First-principles data

Formula  Space group  System  Theory  Remark  Theoretical band gap E_g [eV]  measured
InGaAl2BAs5  Cm  -  B1WC  -  1.34  -
C5H10N10O2  P-1  under 0.5 GPa  r2SCAN+D3(BJ)  doubtful: the cell isn't fully relaxed  3.53  -
Ni7Ge  P-6m2  +3.6% (0001) biaxial strain  PBEsol  -  0.00  -
HgI  I4/mmm  under 0.5 GPa  BEEF-vdW  -  1.49  HgI (I4/mmm): band gap 2.37 eV (at 300 K, by optical absorption, on a single crystal)
In5AlP5As  P3m1  with the lattice vectors of In5AlP5Sb  GW (G0W0 from r2SCAN)  -  0.95  -
MgAsP  C222  +0.75% [001]/[010] shear strain  DSH  -  1.81  -
beta-CsSnBr3  -  (001)-plane biaxial strain: +3%, cell clamped out of plane  MGGAC  -  1.28  -
C2H18CdN2O12S2  P-1  +0.8% (001) biaxial strain  HSE06+D3  -  6.68  -
Hf4Au4BiSb3  Fmm2  -  rVV10  -  0.00  -
AgTlSiSe4  I-4  -  r2SCAN  -  0.86  -
Sc4P3S  Cmmm  -  PBEsol  -  0.00  -
RuCo2NiAl2  P3m1  at 5 GPa  PBEsol+DMFT  -  0.00  -
C12H24N2S2  P-1  under 3 GPa  r2SCAN+D3(BJ)  -  2.04  -
FeRu3Al12  Amm2  -2.25% (001) biaxial strain  vdW-DF  -  0.00  -
Ta4Te7S  Pm  +1.5% biaxial strain in the (001) plane  r2SCAN+rVV10  -  0.00  -
CTe2  Cmce  -  HSE06+D3  -  1.49  -
kawazulite (Bi2Te2Se)  -  -1.5% uniaxial deformation along [1-100]  r2SCAN+D3(BJ)  -  0.59  unstrained Bi2Te2Se (R-3m): band gap 0.3 eV
Rb2K2ZnP2  R-3m  +3.6% uniaxial strain along [1-100], other dimensions held  HSE06  -  1.37  -
KScSe2  P4/mbm  -  evGW0@r2SCAN  -  2.59  -
YBO2Se  Cmc2_1  +1.2% uniaxial deformation along [010]  WC  -  2.33  unstrained YBO2Se (Cmc21): band gap 3.45 eV (optical)
chalcopyrite CuGaS2  -  -  LDA  -  0.82  band gap 2.49 eV
C14H30Cl2N4O8  P1  at 1 GPa  HSE06+D3(BJ)  -  6.14  -
Cr4RhPt  F-43m  -  r2SCAN  -  0.00  -
chlorothiazide form I (C7H6ClN3O4S2)  -  -  DSH  -  6.16  -